{"formula": "GaAgRb₂As₂", "sg": "Ibam, no. 72", "xc": "r²SCAN+rVV10", "calculated least direct gap [eV]": 0.86}
{"formula": "GeS", "sg": "Cmc2₁, no. 36", "xc": "r²SCAN+D4", "calculated least direct gap [eV]": 1.17, "lab value": "GeS (Pnma): smallest direct gap = 1.59 eV (single crystal, 295 K, photoreflectance)"}
{"formula": "BeHgTe₂", "sg": "Pmc2₁, no. 26", "xc": "r²SCAN+rVV10", "calculated least direct gap [eV]": 1.10}
{"formula": "TaCu₂AgTe₄", "sg": "P4̄2m, no. 111", "xc": "HSE06", "calculated least direct gap [eV]": 2.28}
{"formula": "Sn₃Te₂Se", "sg": "P3m1, no. 156", "xc": "HSE06", "calculated least direct gap [eV]": 0.21}
{"formula": "NbGa₄O₈", "sg": "C2/m, no. 12", "xc": "HSE06", "calculated least direct gap [eV]": 1.79}
{"formula": "Ba4YBi2TaO12", "sg": "P2/m", "xc": "HSE06", "calculated least direct gap [eV]": 2.65}
{"formula": "GaMnCsF₇", "sg": "C2, no. 5", "xc": "r²SCANh", "calculated least direct gap [eV]": 2.85, "density [g/cm³]": 4.38, "energy above competing phases [meV/atom]": 20}
{"formula": "Sr2SiO4", "sg": "Pna21", "xc": "HSE06", "calculated least direct gap [eV]": 6.22}
{"formula": "AlS", "sg": "R-3m", "xc": "HSE06+D3", "calculated least direct gap [eV]": 3.21, "density [g/cm³]": 2.34, "energy above competing phases [meV/atom]": 86}
{"formula": "Nb₄Ti₅Al₂Li₄O₂₅", "sg": "P1, no. 1", "xc": "HSE06", "calculated least direct gap [eV]": 3.79}
{"formula": "AlSi₄C₄N", "sg": "Pmc2₁, no. 26", "xc": "HSE06", "calculated least direct gap [eV]": 3.80}
{"formula": "LiZr2Ir2CuSn2", "sg": "R3m", "xc": "HSE06", "calculated least direct gap [eV]": 1.03}
{"formula": "InScS₂", "sg": "R3̄m, no. 166", "xc": "HSE06", "calculated least direct gap [eV]": 2.18}
{"formula": "CrCs₂H₅", "sg": "P4/mmm, no. 123", "xc": "HSE06", "calculated least direct gap [eV]": 3.62}
{"formula": "Bi₃NaO₆", "sg": "R3, no. 146", "xc": "r²SCANh", "calculated least direct gap [eV]": 2.21, "density [g/cm³]": 8.26, "energy above competing phases [meV/atom]": 62}
{"formula": "NF3", "sg": "Pnma", "xc": "HSE06+D3", "calculated least direct gap [eV]": 9.45, "density [g/cm³]": 1.79, "energy above competing phases [meV/atom]": -476}
{"formula": "Mn₅Zn₃O₈", "sg": "P4̄, no. 81", "xc": "r²SCAN+U", "calculated least direct gap [eV]": 1.02}
{"formula": "AlGa₃P₄", "sg": "P4̄3m, no. 215", "xc": "HSE06", "calculated least direct gap [eV]": 2.33, "calculated band gap with spin-orbit coupling [eV]": 2.27, "density [g/cm³]": 3.66, "energy above competing phases [meV/atom]": 4}
{"formula": "Mo₂V₂O₁₁", "sg": "R3̄m, no. 166", "xc": "HSE06", "calculated least direct gap [eV]": 1.76}
{"formula": "MnSi3P5", "sg": "P1", "xc": "r2SCAN", "calculated least direct gap [eV]": 1.33}
{"formula": "ZnMgBaP₂", "sg": "P3m1, no. 156", "xc": "r²SCANh", "calculated least direct gap [eV]": 2.00, "density [g/cm³]": 4.07, "energy above competing phases [meV/atom]": 23}
{"formula": "Mo₃SeS₅", "sg": "Pna2₁, no. 33", "xc": "HSE06+D3", "calculated least direct gap [eV]": 1.20, "density [g/cm³]": 5.71, "energy above competing phases [meV/atom]": 2}
{"formula": "CaHfTeO6", "sg": "P312", "xc": "HSE06", "calculated least direct gap [eV]": 4.89}